crystal, space group, theory, result, observed
W2N, P63/mmc, r2SCAN, lattice constant a 2.851 angstrom; unit cell dimension c 10.32 angstrom, -
anticotunnite Cs2S, -, r2SCAN, lattice constant a 8.634 angstrom; length of lattice vector b 5.400 angstrom; unit cell dimension c 10.48 angstrom, "a = 8.571, b = 5.383, c = 10.385 Å (diffraction, on the paper's own axes)"